Crystal  Symmetry  Theory  Remark  Estimated Stokes shift of Ce³⁺ [eV]  Estimated width of each of Ce³⁺'s two emission bands at 300 K [meV]
KGd(CO3)2  P3m1  an estimate of Ce³⁺'s light (PBEsol ΔSCF and a learned potential's force constants)  in a strongly distorted host  0.28  233